Simulation summary

PBE0@PBE run on MgSnO₂ [P4mm, tetragonal], on the lattice of CdSnO2 finished: calculated E_g = 2.99 eV
r2SCAN+D3(BJ) run on HgGaSeTe [P6̄m2, hexagonal] (remark: doubtful: so small a gap may close between the k-points) finished: calculated E_g = 0.07 eV
HSE06@PBE run on Sr₂GaSbO₆ [P4/mcc, tetragonal] finished: calculated E_g = 2.76 eV [measured: Sr2GaSbO6 (I4/m): band gap = 3.52 eV (powder, 295 K, diffuse reflectance)]
hybrid DFT (HSE06) run on hexagonal-diamond Ge [P6₃/mmc, hexagonal] finished: calculated E_g = 0.29 eV
DFT (r2SCAN) run on TaAl [P4/mmm] finished: calculated E_g = 0.00 eV [measured: TaAl (phase not stated): band gap = 0 eV (metallic, no gap)]
HSE06@PBE run on KSrCO₃F [P6̄m2, hexagonal], +1.5% uniaxial strain along [0001] finished: calculated E_g = 5.94 eV [measured: unstrained KSrCO3F (P-6m2): optical gap = 6.36 eV (single crystal, UV transmission cut-off wavelength)]
DFT (PBE) run on AgCuCl₂ [P3m1, trigonal], +1.2% biaxial strain in the (0001) plane finished: calculated E_g = 0.33 eV
HSE06@PBE run on SrI₂ [Pnma, orthorhombic], -1.5% uniaxial strain along [100] finished: calculated E_g = 4.74 eV
PBEsol+SOC run on In₃GaPSb₂As [Pmm2, orthorhombic], -3% uniaxial strain along [001], other dimensions held finished: calculated E_g = 0.00 eV
GW (G₀W₀@PBE) run on AlP [P6₃mc, hexagonal], on the lattice of AlAs finished: calculated E_g = 2.83 eV [measured: unstrained AlP (phase not stated): band gap = 2.45 eV (approximate)]
DFT (PBEsol) run on Au3InPd4 [P-3m1] finished: calculated E_g = 0.00 eV
HSE06@PBE run on tetragonal WO₃ [P4/nmm, tetragonal], -0.75% biaxial strain in the (001) plane finished: calculated E_g = 2.22 eV [measured: WO3 (P21/c): band gap = 2.7 eV (n-type)]
LAK run on InGaS₃ [R3c, rhombohedral] finished: calculated E_g = 1.11 eV [measured: InGaS3 (P61): band gap = 2.73 eV (imaging spectroscopic ellipsometry)]
WC run on MoS₂, two-dimensional crystal, +1.5% uniaxial strain in its plane, at right angles to a shortest lattice vector finished: calculated E_g = 1.70 eV
GW (G₀W₀@PBE) run on MgO finished: calculated E_g = 7.16 eV [measured: band gap = 7.8 eV (direct)]
PW91 run on Ga₄PAs₃ [Pc, monoclinic], +2% biaxial strain in the (010) plane (remark: doubtful: the gap is so narrow that the bands may be crossed or inverted) finished: calculated E_g = 0.05 eV [measured: Ga4PAs3 (alloy, F-43m): band gap = 1.72 eV (film, photoluminescence)]
mBJ run on InYO3 [P3m1] finished: calculated E_g = 3.73 eV [measured: InYO3 (P63cm): band gap = 3.8 eV (powder, diffuse reflectance edge)]
hybrid DFT (HSE06) run on GeSi₂ [C2/m, monoclinic], +3% biaxial strain in the (001) plane, other dimensions held finished: calculated E_g = 0.91 eV
vdW-DF run on TiSnS₂Se₂ [C2/m, monoclinic], +2% uniaxial strain along [010] finished: calculated E_g = 0.00 eV
vdW-DF-C09 run on SnZnO₂ [P3m1, trigonal] (remark: doubtful: the gap is so narrow that the bands may be crossed or inverted) finished: calculated E_g = 0.10 eV
WC run on KNbO₃ [P4mm, tetragonal], -2.25% uniaxial strain along [110], other dimensions held finished: calculated E_g = 1.46 eV
HSE06@PBE run on ZnS [P42/mnm] finished: calculated E_g = 3.52 eV [measured: ZnS (phase not stated): band gap = 3.66 eV (300 K, direct)]
DFT (r2SCAN) run on Ge₉Si [R3m, rhombohedral], +2% uniaxial strain along [11-20] finished: calculated E_g = 0.40 eV
GW (G₀W₀@PBE) run on cubic BaSnO₃ finished: calculated E_g = 2.19 eV [measured: band gap = 3.1 eV (perovskite)]